{"formula": "cubic tungstia", "sg": "Pm-3m, cubic", "xc": "PBEsol", "remark": "doubtful: it includes the strain energy of another functional's geometry", "total-energy difference E − E_P4/nmm [meV per atom]": 22.31}
{"formula": "monoclinic In2SbBi", "sg": "P21/m, monoclinic", "xc": "PBEsol", "calculated bandgap [eV]": 0.00}
{"formula": "W4Se3Te5", "sg": "P3m1", "xc": "LDA", "hole eff. mass (directional harmonic avg.) [m0]": 1.597}
{"formula": "ScPb2BiO6", "sg": "Fm-3m", "xc": "PBE", "formation energy per atom [eV per atom]": -1.55}
{"formula": "SiGe", "sg": "R-3m", "case": "+1% biaxial strain in the (0001) plane, other dimensions held", "xc": "GFN1-xTB (tight binding)", "strain energy per atom [meV per atom]": 2.469, "average in-plane stress (tensile positive) [GPa]": 1.690}
{"formula": "rhombohedral PbFe2ZrO6", "sg": "R3, rhombohedral", "xc": "CHGNet 0.3.0 (machine-learned potential)", "elastic tensor component C44 [GPa]": 28.59, "Poisson's ratio ν_H in the Hill approximation": 0.360, "longitudinal wave velocity of the polycrystalline aggregate [km s⁻¹]": 4.799, "shear sound speed (polycrystalline) [km s⁻¹]": 2.245, "θ_D from elastic constants [K]": 323.3}
{"formula": "Ba2BiTaO6", "sg": "R-3", "xc": "PBEsol", "density [g cm⁻³]": 8.118, "mean NN distance [Å]": 2.164, "lattice parameter along the a axis [Å]": 6.075, "lattice parameter c [Å]": 14.60, "avg. NN distance at the Bi site (6 neighbors) [Å]": 2.339}
{"formula": "ZrNb2V3N6", "sg": "P3m1", "case": "+1% uniaxial strain along [0001]", "xc": "PET-OMAD-S (machine-learned potential)", "V/N [Å³ per atom]": 9.7}
{"formula": "tetragonal CuIn", "sg": "P4/mmm, tetragonal", "xc": "PBE", "minimum optical phonon frequency ω_min at the Γ point (imaginary modes negative) [cm-1]": 102.2}
{"formula": "tetragonal vanadium(V) sulfide", "sg": "I4/mmm, tetragonal", "xc": "PBEsol", "V/N [Å³ per atom]": 28.3}
{"formula": "trigonal In2AlAsSb2", "sg": "P3m1, trigonal", "case": "(0001) biaxial strain, ε_∥ = +3%, ε_⊥ = 0", "xc": "PET-OMat-S (machine-learned potential)", "remark": "without LO-TO splitting", "highest optical phonon frequency at Γ [cm-1]": 286}
{"formula": "α-trisilicon tetranitride", "xc": "GFN1-xTB (tight binding)", "electron effective mass m* [m0]": 0.85, "observed": "Si3N4 (amorphous): electron mass 0.5 m_e (film, approximate value)"}
{"formula": "wurtzite indium monophosphide", "sg": "P63mc, hexagonal", "xc": "PW91", "V/N [Å³ per atom]": 26.5, "observed": "InP (F-43m): volume 25.03 Å³/atom (diffraction)"}
{"formula": "Mg4Se3Te", "sg": "P3m1", "case": "-0.8% uniaxial strain along [1-100]", "xc": "HSE06@PBE", "calculated bandgap [eV]": 2.42}
{"formula": "rhombohedral InAlO3", "sg": "R3m, rhombohedral", "xc": "PBEsol", "formation energy per atom [eV per atom]": -2.14}
{"formula": "Ti2Si3C5", "sg": "R3m", "case": "+1.6% uniaxial strain along [1-100]", "xc": "PBEsol", "strain energy per atom [meV per atom]": 2.809, "longitudinal stress in uniaxial tension (+) or compression (−) [GPa]": 5.022}
{"formula": "hexagonal Zr3Co3Ge2Si", "sg": "P-62m, hexagonal", "xc": "PET-OMat-S (machine-learned potential)", "V/N [Å³ per atom]": 15.3}
{"formula": "rhombohedral yttrium manganate", "sg": "R-3c, rhombohedral", "xc": "PBE", "net magnetic moment μ [Bohr magnetons per atom]": 0.80, "observed": "YMnO3 (hexagonal, P63cm): saturation moment per atom 0.04 μB (in a saturating field, average per Mn over oxygen-deficient strained film on Al2O3 with coexisting ferromagnetic and antiferromagnetic regions, SQUID magnetometry)"}
{"formula": "rock-salt ZrN", "sg": "Fm-3m", "xc": "PBE", "remark": "without LO-TO splitting", "highest optical phonon frequency at Γ [cm-1]": 478}
{"formula": "cubic silicon(IV) oxide", "sg": "Fd-3m, cubic", "case": "uniaxial strain ∥ [001]: +2.4%", "xc": "PBEsol", "strain energy per atom [meV per atom]": 2.477, "longitudinal stress in uniaxial tension (+) or compression (−) [GPa]": 2.055}
{"formula": "rutile-type ZrO2", "sg": "P42/mnm", "xc": "MACE-MPA-0 (machine-learned potential)", "elastic tensor component C44 [GPa]": 86.98, "Poisson's ratio ν_H in the Hill approximation": 0.308, "observed": "ZrO2 (phase not stated): Poisson's ratio 0.3 (engineering ceramic)"}
{"formula": "wurtzite beryllium telluride", "sg": "P63mc, hexagonal", "case": "ε_biax = -2.4% in the (0001) plane", "xc": "PBE", "lattice parameter along the a axis [Å]": 3.897, "lattice parameter c [Å]": 6.643, "density [g cm⁻³]": 5.192, "mean NN distance [Å]": 2.411, "shortest Te–neighbor distance in the first coordination shell [Å]": 2.411, "largest Te–ligand distance in the first coordination shell [Å]": 2.456, "observed": "unstrained BeTe (zincblende, F-43m): density 5.1 g/cm³"}
{"formula": "orthorhombic MgTiGeO5", "sg": "Amm2, orthorhombic", "case": "ε_biax = +3% in the (100) plane", "xc": "PBEsol", "V/N [Å³ per atom]": 11.5}
{"formula": "Sn5C4Ge", "sg": "R3m", "case": "at 5 GPa", "xc": "MACE-MPA-0 (machine-learned potential)", "V/N [Å³ per atom]": 17.6}
{"formula": "MoS2", "case": "sheet, +3% biaxial strain in its plane", "xc": "HSE06", "electron affinity [eV]": 4.54}
{"formula": "WMoN2", "sg": "Pmm2", "xc": "PBE", "V/N [Å³ per atom]": 10.3}
{"formula": "monoclinic In4Al2N3Sb3", "sg": "Cm, monoclinic", "xc": "SevenNet-l3i5 (machine-learned potential)", "compression modulus [GPa]": 39}
{"formula": "rhombohedral SnBiInTe4", "sg": "R3m, rhombohedral", "xc": "rev-vdW-DF2", "formation energy per atom [eV per atom]": -0.25}
{"formula": "perovskite potassium metatantalate", "case": "initial structure: R3c", "xc": "MACE-MPA-0 (machine-learned potential)", "formation energy per atom [eV per atom]": -2.82, "observed": "formation enthalpy -1408 kJ/mol (perovskite, powder, calorimetry)"}
{"formula": "tetragonal hafnium germanate", "sg": "P-421m, tetragonal", "xc": "HSE06", "calculated bandgap [eV]": 4.06}
{"formula": "monoclinic NaLiNi2O4", "sg": "P2/m, monoclinic", "xc": "PBE", "density [g cm⁻³]": 4.663, "mean NN distance [Å]": 2.007, "lattice parameter along the a axis [Å]": 5.169, "unit-cell edge length b [Å]": 2.933, "lattice parameter c [Å]": 5.231, "β (conventional cell) [deg]": 108.4}
{"formula": "LaNiZn2", "sg": "Cmmm", "case": "+1.2% uniaxial strain along [010]", "xc": "PBEsol", "lattice parameter along the a axis [Å]": 4.121, "unit-cell edge length b [Å]": 18.41, "lattice parameter c [Å]": 3.959, "density [g cm⁻³]": 7.262, "mean NN distance [Å]": 2.612, "shortest La–neighbor distance in the first coordination shell [Å]": 3.083}